Sr2YMnO5 in Cmcm | r2SCAN+U (remark: the magnetic order is undecided) | maximum local moment m_max: 3.29 μ_B | Js: 0.34 T | FM stabilisation energy against the most favourable competing order: 0.0 meV per magnetic atom
CaMnTi2O6 in P42mc | r2SCAN+U | theoretical density: 4.41 g cm⁻³ | energy above the convex hull of competing phases: 14 meV atom⁻¹
SnC in #166 | r2SCAN+rVV10 | E_form: 0.77 eV atom⁻¹
Pb3TiO4 in #140 | r2SCAN+U+rVV10 | magnetic moment: 0.00 Bohr magnetons per atom
beta-Li3Sb, compare: structure | LDA against the same structure relaxed again | LDA energy relative to the lower-energy structure reported for its trial: -13 meV atom⁻¹
TiInC in P4/nmm | r2SCAN | theoretical density: 6.27 g cm⁻³ | cohesive energy: 5.53 eV atom⁻¹ | N(EF): 0.24 per eV per atom
(010)-oriented BiAl3Te3 surface in #8 | r2SCAN+rVV10 | specific surface energy: 0.69 J m⁻²
Zr4PtSi4 in C2/m | r2SCAN | bulk modulus K: 163 GPa
CoNiIr3In2 in #39 | r2SCAN | E_form: -0.01 eV atom⁻¹
GaSiSb in R-3m | r2SCAN+rVV10 | V/N: 25.5 A^3/atom
MoCrC in Pna21, double counting: fixed, bands: pbesol, kelvin: 600 | PBEsol+DMFT at 600 K with a fixed double counting, paramagnetic | DMFT gap in the paramagnetic phase: 0.0 eV | effective mass enhancement from dynamical mean-field theory: 1.50 | electronic specific heat coefficient γ per formula unit from dynamical mean-field theory: 8.0 mJ/(mol K²) | max. long-lived local moment mz (DMFT, PM phase): 0.55 μ_B | largest instantaneous local magnetic moment along one axis from DMFT: 2.10 μ_B
Fe2P-type Ni2P | r2SCAN | bulk modulus K: 209 GPa
RbMoO2 in R-3m | r2SCAN+U | maximum local moment m_max: 1.79 μ_B | Js: 0.00 T | FM stabilisation energy against the most favourable competing order: -39 meV per magnetic atom
LaAu3Zn5 in #99 | r2SCAN | E_form: -0.40 eV atom⁻¹
(10-13)-oriented Ba3Sc4O9 surface in #163 | r2SCAN (remark: may be polar) | specific surface energy: 1.16 J m⁻²
vacancy-ordered double perovskite Cs2SnCl6 in Fm-3m | the RPA on the volume (on r2SCAN's orbitals) | volume in the random-phase approximation: 30.26 A^3/atom; vs experimental value: volume 30.77 Å³/atom (diffraction)